First-principles data

1. trigonal La2STeH2 [P-3m1, #164], +2% strain applied along the [1-100] axis: DFT-PBEsol mean atomic volume 19.7 Å3/atom
2. B2 YZn: DFT (LDA) mean atomic volume 21.0 Å3/atom [experimental value: volume 22.56 Å³/atom (diffraction)]
3. rock-salt CdS [Fm-3m]: SevenNet-l3i5+D3(BJ) (machine-learned potential) mean atomic volume 20.0 Å3/atom [experimental value: CdS (F-43m): volume 24.81 Å³/atom (diffraction)]
4. Ti3W2Rh [I4/mmm], I4/mmm order with 67% unlike pairs: DFT-r2SCAN mean atomic volume 15.4 Å3/atom
5. trigonal WMoSSe2Te [P3m1, #156], (0001) plane strained biaxially by -1%: PET-MAD-S 1.6+D3(BJ) (machine-learned potential) mean atomic volume 20.7 Å3/atom
6. cubic DyCuPb [F-43m, #216]: PBEsol+U mean atomic volume 22.8 Å3/atom
7. tetragonal Ta3Ir4Al [P4/mmm, #123]: DFT-PBEsol mean atomic volume 15.1 Å3/atom
8. CrB-type TaB, (001) plane strained biaxially by -0.5%: DFT-r2SCAN mean atomic volume 11.2 Å3/atom [experimental value: unstrained TaB (Cmcm): volume 11.21 Å³/atom (diffraction)]